Computed values

According to PET-OMAD-S (machine-learned potential), Ga2AlBi3 [Pmm2] has a G_Hill of 18.06 GPa, an isotropic Young's modulus in the Voigt–Reuss–Hill (VRH) scheme of 47.14 GPa, a Poisson's ratio (Hill) of 0.305, a v_L (polycrystal) of 3.055 km/s, a v_t (polycrystal) of 1.618 km/s and an elastic Debye temperature θ_D of 169.9 K. According to HISS+SOC, ordered Ba0.5Sr0.5SeO4 [R-3, no. 148] has a calculated band gap E_g of 7.42 eV. According to PET-OMAD-S (machine-learned potential), HfAuZnIn [F-43m, no. 216] has a ΔH_f of -0.22 eV atom⁻¹. At the rVV10 level, Hf2PtS6 [P-3m1] (-1% uniaxial strain along [11-20]) (remark: without LO-TO splitting) shows a highest optical phonon frequency at Γ of 325 cm-1. According to DFT-PBEsol, NaIn2Br3 [Immm, no. 71] has an atomic volume of 31.6 Å³ per atom. At the DFT-PBEsol level, InN [F-43m] (-0.8% biaxial strain in the (001) plane) shows a calculated band gap E_g of 0.00 eV. In experiments on unstrained InN (zincblende, F-43m), the band gap is 0.61 eV (direct). At the hybrid DFT (HSE06) level, Ba2Sr2Bi2O [I4/mmm, no. 139] shows a highest zone-center phonon frequency of the computed cell of 217.9 cm-1. According to hybrid DFT (HSE06), Ti2Ag5Au [Cmmm] (remark: doubtful) has an atomic volume of 17.7 Å³ per atom. At the rVV10 level, Ca2GaSn [P4/mmm, no. 123] shows a density of states within about 0.2 eV of the Fermi energy of 0.420 states/eV per atom and an average v_F of 7.655 10⁵ m/s. According to rev-vdW-DF2, ordered Hf0.5Zr0.5S2 [P-3m1, no. 164] has an atomic volume of 22.4 Å³ per atom. According to DFT (r2SCAN), TiPt2Ag [I4/mmm, no. 139] has an atomic volume of 15.4 Å³ per atom. According to DFT-PBEsol, ordered Zr0.5Ti0.5Ta2Mo3 [C2/m, no. 12] (pressure: 5 GPa) has an atomic volume of 16.0 Å³ per atom. At the DFT (r2SCAN) level, NbRh5 [Cmmm, no. 65] shows a maximum first-shell Nb–neighbour separation r_max of 2.734 Å. According to DFT (LDA), CsKPdCl4 [Pmmm, no. 47] (remark: without LO-TO splitting) has a highest optical phonon frequency at Γ of 348 cm-1. At the r2SCAN+SOC level, Mg3PtPd2 [P4/mmm, no. 123] shows a ΔH_f of -0.77 eV atom⁻¹. According to hybrid DFT (HSE06), ordered Mg0.4Cd0.4Hg0.2Se0.2Te0.8 [Cm, no. 8] (under biaxial strain of -3% in the (010) plane, other dimensions fixed) has a calculated smallest direct gap of 1.701 eV, a ΔE vs. the undeformed cell of 18.27 meV per atom and a direction-averaged in-plane stress σ_ip (positive for tension) of -3.097 GPa. According to DFT (r2SCAN), SrAgIn2Ge [I4mm, no. 107] has a ρ(300 K) of 16.6 micro-ohm cm. According to DFT (r2SCAN), HfTiNbN3 [I4mm, no. 107] (pressure: 3 GPa) has a unit-cell parameter a of 3.099 Å, a unit-cell edge length c of 13.31 Å, a ρ of 9.386 g/cm^3, an average nearest-neighbor distance of 2.134 Å, a minimum first-shell coordination distance d_min of Ti of 2.121 Å and a maximum first-shell Ti–neighbour separation r_max of 2.337 Å. At the DFT-PBEsol level, HfInZn [P4/nmm, no. 129] shows a ρλ product along [001] of 18.44 10⁻¹⁶ Ω m². At the DFT-PBEsol level, ordered LiIn0.5Ga0.5Te2 [I-42m, no. 121] (remark: without LO-TO splitting) shows a highest optical phonon frequency at Γ of 337 cm-1. At the HSE06+D3 level, CO2 [Pnma, no. 62] (pressure: 3 GPa) shows an atomic volume of 12.3 Å³ per atom. Experiment gives CO2 (Pa-3) at ambient pressure a volume of 14.82 Å³/atom (150 K, diffraction). At the DFT (r2SCAN) level, ScNi4Ga [Cmmm] shows a dimensionless electron–phonon coupling λ_el-ph of 0.215 and an electron mean free path at 300 K of 9.336 nm. According to DFT-PBEsol, LaRhPoO6 [P312, no. 149] (remark: doubtful) has a harmonic average of the effective mass of holes over crystal directions of 1.742 m₀. According to MS1, ordered In0.5Al0.5P0.25Sb0.75 [Pmm2, no. 25] has a harmonic average of the effective mass of holes over crystal directions of 0.320 m₀.